DFT results

Within HSE06, Ga4LuTi2 [I4/mmm] (+3.6% uniaxial deformation along [001]) is found to have a volume per atom of 17.6 Å3/atom.

Hf3NbCN3 [P3m1] was studied in PBEsol, where its enthalpy of formation equals -1.45 eV/atom.

Within r²SCAN+D3(BJ), In3AlN4 [R3m] is found to have a calculated minimum vertical band gap of 0.458 eV.

Within HSE06, AgNiY2 [Amm2] ([001]–[100] shear strain: +6.75%) is found to have a softest optical mode frequency at q = 0 (negative if unstable) of 82.71 cm-1.

Within SCAN+rVV10, Cu2In2S5Zn [Cm] (remark: doubtful: it includes the strain energy of another functional's geometry) is found to have an enthalpy of formation of -0.70 eV/atom.

Within r²SCAN+D3(BJ), HP1-silicon(IV) sulfide [P2_1/c] (+2.4% uniaxial deformation along [010]) is found to have a softest optical mode frequency at q = 0 (negative if unstable) of 83.41 cm-1.

Hf2Mo [Cmcm] (+2% uniaxial deformation along [010]) was studied in PBEsol, where its softest optical mode frequency at q = 0 (negative if unstable) equals 73.73 cm-1.

Within PBEsol, Al2In3P5 [Imm2] is found to have an enthalpy of formation of -0.35 eV/atom.

Within r²SCAN+SOC, SiZn3 [Cmmm] is found to have an average DOS within approximately ±0.2 eV of the Fermi level of 0.264 states/eV per atom and an average band velocity magnitude at EF of 13.94 10⁵ m/s.

Within r2SCAN, Hf2NSn [R-3m] is found to have a softest optical mode frequency at q = 0 (negative if unstable) of 77.58 cm-1.

scandium dioxide [P-1] (+3% uniaxial deformation along [001]) was studied in MACE-MPA-0 (machine-learned potential) (remark: without LO-TO splitting), where its highest optical phonon frequency at Γ equals 1002 cm-1.

boron nitride [P-6m2] (at 1.5 GPa) was studied in HSE06, where its calculated bandgap equals 5.62 eV. In experiments on BN (P-6m2) at ambient pressure, the optical gap is 6.04 eV (deep-UV cryogenic micro-photoluminescence of the exciton).

InRu3Ti2 [P4/mmm] was studied in PBEsol, where its average DOS within approximately ±0.2 eV of the Fermi level equals 0.516 states/eV per atom, its VRH shear modulus G equals 97.98 GPa, its Hill-averaged Young's modulus equals 255.0 GPa, its c11 equals 377.0 GPa, its c12 equals 129.7 GPa and its c13 equals 146.5 GPa.

Within r2SCAN, BiMg2SbSr [Cmcm] (remark: doubtful: the cell and its end members may not have kept one structure) is found to have an enthalpy of mixing ΔH_mix from the I4/mmm end members SrMg2Bi2 and SrMg2Sb2 of 1.218 meV/atom.

Within PBEsol, AsBGa2InP3 [Cm] is found to have a volume per atom of 19.5 Å3/atom.

AgF6GeTl [P312] ((0001) biaxial strain, ε = -1.5%) was studied in DD-r²SCANH, where its calculated bandgap equals 7.73 eV.

Cd3STe3Zn [R3m] ((11-20) biaxial strain, ε = -3%) was studied in Stillinger-Weber (force field), where its softest optical mode frequency at q = 0 (negative if unstable) equals 40.05 cm-1.

Within PET-OMat-S (machine-learned potential), Ca2CoRh3 [R-3m] is found to have a bulk modulus B0 of 107 GPa.

Co2PdSn4 [R-3m] was studied in PBEsol, where its c33 equals 188.9 GPa, its c44 equals 76.12 GPa, its Poisson's ratio νH in the Hill approximation equals 0.316, its longitudinal sound velocity vl (polycrystalline) equals 4.587 km s⁻¹, its isotropic aggregate VS equals 2.379 km s⁻¹ and its Debye temperature derived from elastic moduli equals 299.8 K.

IrNbSi [F-43m] was studied in PBEsol, where its VRH shear modulus G equals 88.25 GPa, its Hill-averaged Young's modulus equals 233.6 GPa, its c11 equals 309.4 GPa, its c12 equals 176.0 GPa and its c44 equals 106.5 GPa.

Within r2SCAN, stishovite (silicon(IV) oxide) [P4_2/mnm] is found to have a VRH shear modulus G of 228.1 GPa, a Hill-averaged Young's modulus of 550.2 GPa, a c11 of 457.1 GPa, a c12 of 206.0 GPa and a c13 of 194.0 GPa. In the lab, SiO2 (P42/mnm) shows a shear modulus of 220.3 GPa (stishovite), a Young's modulus of 536.16 GPa (stishovite, 298 K, isotropic aggregate average from single-crystal elastic constants), a C11 of 453 GPa (stishovite (rutile structure), 298 K), a C12 of 211 GPa (stishovite (rutile structure), 298 K) and a C13 of 203 GPa (stishovite (rutile structure), 298 K).

Within r2SCAN, Cl2CsNa [P4/nmm] is found to have an enthalpy of formation of -2.14 eV/atom.

Within RPA@r²SCAN, AgH6RhZn [F-43m] is found to have an enthalpy of formation of 0.17 eV/atom.

Within HISS+SOC, Ta2GaC MAX phase [P63/mmc] (-2.4% biaxial strain in the (0001) plane) is found to have a volume per atom of 13.6 Å3/atom.